Q: What does HSEsol give for MgMn2Te3 in P-3m1 (on the lattice of CdMn2Te3)?
A: The theoretical lowest direct band-gap energy E$_{dir}$ is 2.143 eV and the maximum site-projected spin moment is 4.477 μB.

Task: estimate the LAK result for La2Ti2O7 in Cmc21 (+1.5% shear strain between [001] and [100]).
Answer: theoretical lowest direct band-gap energy E$_{dir}$ 3.691 eV
Measurements on unstrained La2Ti2O7 (P21) find an optical gap of 4.0 eV.

Task: estimate the GW (G0W0@PBE) result for wurtzite GaP in P63mc.
Answer: theoretical lowest direct band-gap energy E$_{dir}$ 1.899 eV
When GaP (P63mc) is measured, the band gap is 2.19 eV (nanostructure, film, 10 K, photoluminescence excitation).

Q: What does GW (G0W0@PBE) give for orthorhombic tin hafnium oxide SnHfO$_{4}$ in Cmmm?
A: The theoretical lowest direct band-gap energy E$_{dir}$ is 3.694 eV.

Task: estimate the PBE+U result for trigonal titanium oxide TiO$_{2}$ in P3$_{1}$21 (-0.5% [11$\bar{2}$0] uniaxial strain).
Answer: theoretical lowest direct band-gap energy E$_{dir}$ 3.988 eV
As measured, unstrained TiO2 (anatase, I41/amd) has a smallest direct gap of 3.98 eV (experiment quoted from earlier work).

Q: What does HSE06@PBE give for rhombohedral ordered Mg$_{0.5}$Hg$_{0.5}$Se in R3m (+2% (10$\bar{1}$0) biaxial strain, out-of-plane dimension fixed)?
A: The theoretical lowest direct band-gap energy E$_{dir}$ is 1.007 eV.

Q: What does HSE06@PBE give for hexagonal AlBNP in P$\bar{6}$m2 (-1% [11$\bar{2}$0] uniaxial strain)?
A: The theoretical lowest direct band-gap energy E$_{dir}$ is 0.782 eV.

Task: estimate the DFT-HSE06 result for monoclinic TiGeSiO$_{6}$ in P2 ((001) in-plane biaxial strain of -2%).
Answer: theoretical lowest direct band-gap energy E$_{dir}$ 6.191 eV

Q: What does DFT-HSE06 give for orthorhombic Ti$_{2}$N$_{2}$ClBr in Pmm2 ((001) in-plane biaxial strain of +1.5%)?
A: The theoretical lowest direct band-gap energy E$_{dir}$ is 1.466 eV.

Task: estimate the TASK result for WMoS2Se2 in P3m1 (+3% biaxial strain in the (0001) plane).
Answer: theoretical lowest direct band-gap energy E$_{dir}$ 1.282 eV
In experiments on WMoS2Se2 (alloy, P63/mmc), the optical gap is 1.74 eV (nanostructure, UV-Vis absorbance).

Task: estimate the DFT (LDA) result for InGa3B4O12 in R32 (-0.8% biaxial strain in the (0001) plane).
Answer: theoretical lowest direct band-gap energy E$_{dir}$ 2.474 eV

Task: estimate the DFT-PBE result for a sheet of W$_{2}$SnS$_{5}$Se.
Answer: theoretical lowest direct band-gap energy E$_{dir}$ 0.447 eV